DFT results

r2SCANh run on HoLaO5S2Ti2 (I4mm) (remark: 4f levels left out) finished: calculated smallest valence-to-conduction band separation at the same k-point = 1.74 eV, calculated band gap including spin-orbit coupling = 1.66 eV
HSE run on Ag2GeMgS4 (I-42m) finished: calculated smallest valence-to-conduction band separation at the same k-point = 2.00 eV
HSE06+D3 run on AgP3Sn2 (Cmc21) finished: calculated smallest valence-to-conduction band separation at the same k-point = 0.97 eV, ρ_calc = 5.13 g/cm^3, ΔE vs. competing phases = 98 meV/atom
r²SCAN run on N3ScW (R-3) finished: calculated smallest valence-to-conduction band separation at the same k-point = 2.22 eV
HSE run on ZnSiSe3 (Cm) finished: calculated smallest valence-to-conduction band separation at the same k-point = 1.39 eV
r2SCANh run on GeS4Sn3 (R3) finished: calculated smallest valence-to-conduction band separation at the same k-point = 2.07 eV, calculated band gap including spin-orbit coupling = 2.00 eV, ρ_calc = 4.69 g/cm^3, ΔE vs. competing phases = 37 meV/atom; vs experiment: Ge0.25Sn0.75S (Pnma): smallest direct gap = 1.31 eV (nanostructure, diffuse reflectance), band gap = 1.27 eV (nanostructure, diffuse reflectance)
HSE run on BiPbTe4 (P-3m1) finished: calculated smallest valence-to-conduction band separation at the same k-point = 0.80 eV
r²SCAN run on AlGaMg2O5 (Cc) finished: calculated smallest valence-to-conduction band separation at the same k-point = 3.41 eV
HSE run on BiLaNd2O4TeTh (P4mm) (remark: 4f levels left out) finished: calculated smallest valence-to-conduction band separation at the same k-point = 0.81 eV
HSE run on IrO12Y6 (R-3) finished: calculated smallest valence-to-conduction band separation at the same k-point = 2.21 eV
HSE run on InSnSiAs (R3m) finished: calculated smallest valence-to-conduction band separation at the same k-point = 0.80 eV
r2SCAN+U run on CrNiO4 (Cmcm) finished: calculated smallest valence-to-conduction band separation at the same k-point = 2.22 eV